Calculated properties

Co1 Nb1 O6 Sr2 (space group Fm-3m, No. 225) was studied in GGA-PBEsol, where its bulk modulus equals 189 GPa.
Cl6 In1 La1 (space group C2/c, No. 15) was studied in HSE06+D3(BJ), where its computed band gap equals 4.89 eV.
Within rev-vdW-DF2, Bi2 Pb1 S4 (space group R-3m, No. 166) is found to have a hole mass (harmonic mean over directions) of 0.447 m_e.
S2 Se2 Sn1 Ti1 (space group Cm, No. 8) ([010] axis strained uniaxially by -1.6%) was studied in rev-vdW-DF2, where its volume equals 23.2 Å³ per atom.
CuZr (space group Pm-3m) (+4.5% uniaxial strain along [111], other dimensions held) was studied in GGA-PBEsol, where its lowest optical phonon at the zone centre (negative if imaginary) equals 128.0 cm⁻¹.
Within r²SCAN, Al4 Ir1 Ni2 Rh1 (space group R-3m, No. 166) is found to have a bulk modulus of 200 GPa.
MnFe2Co (space group I4/mmm) was studied in r2SCAN-L (remark: doubtful: it includes the strain energy of another functional's geometry), where its formation energy equals 0.17 eV per atom.
Fe1 Pt1 Ta1 Ti1 (space group F-43m, No. 216) (using the TiTaFeCo cell parameters) was studied in GGA-PBEsol, where its magnetic moment equals 0.28 μB per atom.
Within HSE12s, Nb5 Se4 (space group I4/m, No. 87) is found to have a volume of 18.5 Å³ per atom.
Within evGW0@r2SCAN, wolframite-type nickel molybdate (under biaxial strain of -2% in the (001) plane) is found to have a computed band gap of 2.99 eV. Experiment gives unstrained NiMoO4 (P2/c) a band gap of 1.7 eV (polycrystal, 295 K, optical reflectance edge).
C18H14O2Se2 (space group P-1) (-1.5% biaxial strain in the (010) plane) was studied in r2SCAN+D3(BJ), where its volume equals 10.4 Å³ per atom.
Ag2 Cd1 S1 Se3 Sn1 (space group Aem2, No. 39) was studied in WC (remark: doubtful: it includes the strain energy of another functional's geometry), where its formation energy equals -0.24 eV per atom.
Within r²SCAN, O6 Sn1 Sr2 Ti1 (space group Fm-3m, No. 225) is found to have a density of 5.719 g/cm³, a mean distance to the nearest neighbour of 2.134 Å, a lattice constant a of 7.982 Å and a mean distance from the Sr site to its 12 nearest neighbours of 2.822 Å.
Ge2 Ir1 Y1 (space group Cmcm, No. 63) (at 3 GPa) was studied in HSE, where its volume equals 18.9 Å³ per atom.
Within GGA-PBEsol, Ag1 Cr1 Rh2 (space group P4/mmm, No. 123) is found to have an elastic constant C13 of 161.1 GPa, an elastic constant C33 of 285.7 GPa, an elastic constant C44 of 96.06 GPa, a Poisson's ratio (Hill average) of 0.324, a longitudinal speed of sound in a polycrystal of 5.463 km/s and a transverse speed of sound in a polycrystal of 2.788 km/s.
Within r²SCAN, Co1 Ni1 Ta1 (space group Cmcm, No. 63) is found to have a lattice constant a of 3.872 Å, a lattice constant b of 8.294 Å, a lattice constant c of 4.759 Å, a density of 12.98 g/cm³ and a mean distance to the nearest neighbour of 2.438 Å.
Within PET-OMat-S (machine-learned potential), As1 Li1 Rb5 Sb1 (space group R3m, No. 160) is found to have a formation energy of -0.36 eV per atom.
Within rSCAN, Ag2 Al4 Ti1 (space group R-3m, No. 166) (remark: doubtful: it includes the strain energy of another functional's geometry) is found to have a formation energy of -0.14 eV per atom.
Br5 Cs2 Li2 Na1 (space group P-1, No. 2) was studied in TASK, where its electron effective mass equals 0.45 electron masses.
Bi1 La1 O6 Sn2 (space group R-3, No. 148) was studied in LDA, where its computed band gap equals 1.00 eV.
Pb2CuO2ClBr (space group I4mm) was studied in r²SCAN, where its volume equals 19.4 Å³ per atom.
Within AM05, CuGa2PS2 (space group I-4m2) (+4.5% uniaxial strain along [001]) is found to have a volume of 19.3 Å³ per atom.
Within GW (G₀W₀@r2SCAN), selenium (space group C2221, No. 20) (uniaxially strained by -3% along [010], zero transverse strain) is found to have a computed band gap of 1.43 eV. As measured, unstrained Se (grey selenium) has a band gap of 1.8 eV (300 K).
In2 La4 O1 (space group I4/mmm, No. 139) was studied in HSE, where its bulk modulus equals 56 GPa.